Crystal & Symmetry & System & Functional & Remark & Result & measured \\
\hline
ordered CdSe$_{0.5}$Te$_{0.5}$ & P3m1, #156 & Bi atom occupying a Te lattice site (BiTe), on 1 of 9 sublattice sites & DFT (PBE) & doubtful & total magnetization of the cell 0.000 μB; maximum atom-resolved spin moment 0.000 μB & - \\
orthorhombic iridium monosilicide(1 0 0) slab & - & 8.4 Å thick film & DFT (r2SCAN) & doubtful: it includes the strain energy of another functional's geometry & surface energy σ 2.73 J/m^2 & - \\
La1 Nb1 O3 Pb2 S3 & Pmm2, #25 & - & DFT (PBEsol) & - & volume 25.2 Å3/atom & - \\
S1 Se1 Sn3 Te1(11$\bar{2}$0) slab & P3m1, #156 & 6.4 Å thick film & hybrid DFT (HSE06) & - & EA 3.87 eV & - \\
InGaAlAs3 & Cm & Mg substituting for Ga (site 2 of 2), 1 in 6 & DFT (PBE) & doubtful: it includes the strain energy of another functional's geometry & substitution energy 0.24 eV & - \\
Li3LaCSe & Cm & P substituting for Se, 1 in 4 & DFT (PBE) & - & a-axis length 6.992 Å; cell length b 4.035 Å; c-axis length 6.736 Å; ⟨d⟩ from the doped site to its 7 NNs 2.555 Å; relative change in mean atomic volume -1.059 % & - \\
ordered AgIn$_{0.5}$Ga$_{0.5}$S$_2$ & I$\bar{4}$, #82 & neutral Ag-site vacancy (VAg) (site 2 of 2), 32-site supercell & revPBE & doubtful & total magnetization of the cell 0.029 μB; maximum atom-resolved spin moment 0.002 μB & - \\
Cs4SnS4 & P-43m & - & DFT (r2SCAN) & doubtful: it includes the strain energy of another functional's geometry & formation energy from the elements -1.18 eV per atom & - \\
MgZn2O3 & P3m1 & Fe substituting for Zn (site 2 of 4), 1 in 12 & DFT (PBEsol) & doubtful: the moment doesn't fit the electron count, so bands are partly filled on this k-mesh & total magnetization of the cell 4.363 μB; maximum atom-resolved spin moment 3.343 μB & - \\
Ni1 Pd2 Pt1 Si4 & Pm, #6 & neutral Si-site vacancy (VSi) (site 3 of 4), 32-atom supercell, referenced to the pure elements & DFT (PBE) & - & E$_f$ 1.11 eV & - \\
LuGaO3 & C2/m & - & DFT (PBEsol) & - & shear modulus (VRH average) 57.10 GPa; E$_{VRH}$ 150.8 GPa & - \\
Sb2 Se2 Sn1 Te2 & R$\bar{3}$m, #166 & Ga atom occupying a Sn lattice site (GaSn), on 1 of 4 sublattice sites & DFT (r2SCAN) & - & a-axis length 4.248 Å; c-axis length 38.04 Å; ⟨d⟩ from the doped site to its 6 NNs 2.710 Å; relative change in mean atomic volume -1.165 % & - \\
ordered Hf$_{0.75}$Zr$_{0.25}$Se$_2$ & P2/m, #10 & nanosheet, 1L nanosheet & PBE+D3(BJ) & - & theoretical E$_g$ (direct) 0.462 eV & - \\
ordered Ga$_{0.8}$Al$_{0.2}$As & Cm, #8 & neutral As-site vacancy (VAs) (site 1 of 5), 30-atom supercell, referenced to the pure elements & PBE+D3 & doubtful: it includes the strain energy of another functional's geometry & E$_f$ 3.42 eV & - \\
ordered Ga$_{0.5}$Al$_{0.5}$As & P3m1, #156 & Hg atom occupying a Ga lattice site (HgGa) (site 3 of 3), on 1 of 9 sublattice sites & DFT (PBEsol) & - & substitution energy 1.41 eV & - \\
ordered Al$_{0.5}$In$_{0.5}$B$_2$N$_3$ & Cm, #8 & - & PBE+D3(BJ) & - & average DOS within approximately ±0.4 eV of the Fermi level 0.128 states/eV per atom & - \\
C6 Hf2 Nb1 Ti3 & C2/m, #12 & neutral C-site vacancy (VC) (next to 2 Hf, 1 Nb and 3 Ti), 24-site supercell & DFT (PBE) & - & average DOS within approximately ±0.4 eV of the Fermi level 0.264 states/eV per atom & - \\
gallium monoselenide & - & Si atom occupying a Ga lattice site (SiGa) in a sheet, in-plane biaxial strain ε = +2%, substitution fraction 1/18 & DFT (PBEsol) & - & theoretical widest gap in the density of states around E$_F$ 1.512 eV; theoretical energy of the lowest unoccupied state relative to the highest occupied state 0.000 eV & - \\
BiSbSe3 & R3m & - & r2SCAN+D3(BJ) & - & formation energy from the elements -0.36 eV per atom & - \\
lithium metaniobate & C2/m, #12 & - & MACE-MPA-0 (machine-learned potential) & - & volume 12.7 Å3/atom & LiNbO3 (R3c): volume 10.55 Å³/atom (diffraction) \\
pyrite-type ruthenia & - & - & PET-OMat-S (machine-learned potential) & - & volume 9.7 Å3/atom & RuO2 (P42/mnm): volume 10.45 Å³/atom (diffraction) \\
Ta1 W2(1 0 0) slab & Fmmm, #69 & 8.0 Å thick film & DFT (PBE) & doubtful: the cells may differ in a second way, such as a distortion that only some of them made, so their differences needn't come from the stated change & average DOS within approximately ±0.2 eV of the Fermi level 0.981 states/eV per atom & - \\
In2GaAs2Sb & Imm2 & (010) surface, 6.4 Å film & DFT (LDA) & doubtful: it includes the strain energy of another functional's geometry & surface energy σ 0.71 J/m^2 & - \\
ordered W$_{0.6}$Mo$_{0.4}$(1 1 0) slab & I4/mmm, #139 & 4.4 Å thick film & EAM (force field) & - & surface energy σ 2.40 J/m^2 & - \\